DFT results

| compound | space group | functional | energy of formation [eV per atom] | expt. |
|---|---|---|---|---|
| yttrium gallium garnet (YGG) | - | GGA-PBE | -2.53 | - |
| orthorhombic heptachromium tricarbide | - | vdW-DF2 | 0.05 | formation enthalpy -149.2 kJ/mol (298 K, adiabatic oxygen combustion calorimetry) |
| sodium β-alumina | No. 194 | BLYP | -3.15 | - |
| strontium boride | No. 221 | HSE | -0.48 | formation enthalpy -50.4 kcal/mol (298 K) |
| CeRu₂Si₂ | No. 139 | PBE+D3 | -0.88 | - |
| FeSO4 | Pnma | revTPSS | -1.19 | FeSO4 (Cmcm): formation enthalpy -932 kJ/mol (powder, 298.15 K, enthalpy of solution) |
| alpha-potassium acid fluoride | No. 140 | r²SCAN | -2.44 | formation enthalpy -927.7 kJ/mol (298.15 K) |
| rock salt silver monochloride | No. 225 | vdW-DF2 | -0.72 | formation enthalpy -127.07 kJ/mol (cerargyrite, 298 K) |
| ordered In₀.₅Al₀.₅P | No. 122 | HSEsol | -0.52 | - |
| full-Heusler Mn₂VAl | - | rev-vdW-DF2 | -0.33 | - |
| alpha-niobium hemicarbide | No. 62 | LAK | -0.58 | Nb2C (phase not stated): formation enthalpy -194.97 kJ/mol, or -0.67359 eV/atom (298 K) |
| Ti5Si3 | P63/mcm | vdW-DF2 | -0.53 | formation enthalpy -579 kJ/mol (hexagonal) |